compound; symmetry; experiment; theory; remark; formation energy per atom [eV/atom]
orthorhombic CoErSi2; Cmcm; -; DFT-PBEsol; -; -0.81
orthorhombic ClI3O8Rb4; Imm2; -; DFT-HSE06; doubtful: two programs disagree under PBEsol; -0.78
monoclinic AlGaNi8Sb2Zr4; C2/m; -; DFT-PBEsol; -; -0.63
hexagonal Al2CuTi6; P-62m; -; PET-MAD-S 1.6 (machine-learned potential); -; -0.22
hexagonal Al5Co2; P63/mmc; formation enthalpy = -70 kcal/mol (298 K); optB86b-vdW; doubtful: it includes the strain energy of another functional's geometry; -0.47
monoclinic In4NbO16Ta3; C2; -; DFT-r2SCAN; -; -2.59
monoclinic Pt2RbSSe2; C2/m; -; PET-OMat-S+D3(BJ) (machine-learned potential); -; -0.63
trigonal Al6Cu3Ir; P3m1; -; DFT-PBEsol; -; -0.40
SrAl4Ga2; Pmm2; -; MACE-MPA-0 (machine-learned potential); -; -0.15
monoclinic CuNi4Sn; C2/m; -; DFT-PBEsol; -; -0.10
Sr2Cu2HfSe5; C2/m; -; DFT-r2SCAN; -; -1.46
monoclinic rubidium metaphosphate (RbPO3); P21/c; formation enthalpy = -1237 kJ/mol, or -2.565 eV/atom (298.15 K, National Bureau of Standards evaluation of decomposition pressures); r²SCAN+D3(BJ)-ATM; -; -2.48
tetragonal Al2NiPd11Ta2; I4/mmm; -; DFT-r2SCAN; -; -0.58
hexagonal Ag3Sn; P63/mmc; Ag3Sn (Pmmn): formation enthalpy = -18.8 kJ/mol (extrapolated from measurements at 327 to 427 K, at 298 K, by electromotive force measurements); DFT (LDA); doubtful: it includes the strain energy of another functional's geometry; 0.00
CsZnAgS2; Cmme; -; DFT-HSE06; -; -0.87
cubic diyttrium carbide (Y2C); Fd-3m; -; DFT-HSE06; doubtful: it includes the strain energy of another functional's geometry; -0.41
orthorhombic CoFe2Ge8Ni; Immm; -; optB88-vdW; doubtful: it includes the strain energy of another functional's geometry; -0.06
monoclinic AsCs2H4O8P; C2; -; SevenNet-l3i5 (machine-learned potential); -; -1.61
tetragonal Sb2Sc2YZr; I4mm; -; DFT (LDA); doubtful: it includes the strain energy of another functional's geometry; -0.82
orthorhombic C2F3La3O9Si; Amm2; -; DFT-r2SCAN; -; -3.09
tetragonal In5La4Y; P4/mmm; -; optB88-vdW; doubtful: it includes the strain energy of another functional's geometry; -0.53
Y3GeTe2; P-3m1; -; DFT (LDA); doubtful: it includes the strain energy of another functional's geometry; -1.33
hexagonal AuC2GaTi4; P-6m2; -; DFT-HSE06; doubtful: it includes the strain energy of another functional's geometry; -0.82
orthorhombic Au2Ba2O8Sr3; Fmm2; -; DFT (LDA); doubtful: it includes the strain energy of another functional's geometry; -2.34
tetragonal CuLaY2; P4/mmm; -; DFT-HSE06; doubtful: it includes the strain energy of another functional's geometry; -0.10
RhAsP; P21/c; -; MACE-MPA-0 (machine-learned potential); -; -0.59
rhombohedral P2SbSn4; R-3m; -; DFT-r2SCAN; -; 0.04
rhombohedral ordered In0.5Al0.5Te; R3m; -; PET-OMAD-S (machine-learned potential); -; -0.30
CaAg2SnGe; Cmcm; -; AM05; doubtful: it includes the strain energy of another functional's geometry; -0.30
orthorhombic Bi3Cu4SbSr4; Imm2; -; PET-OMat-S (machine-learned potential); -; -0.54
monoclinic PSbSnSr2; P21/m; -; OFR2; doubtful: it includes the strain energy of another functional's geometry; -0.86
trigonal Ge2LaMgPd2; P-3m1; -; DFT-r2SCAN; -; -0.82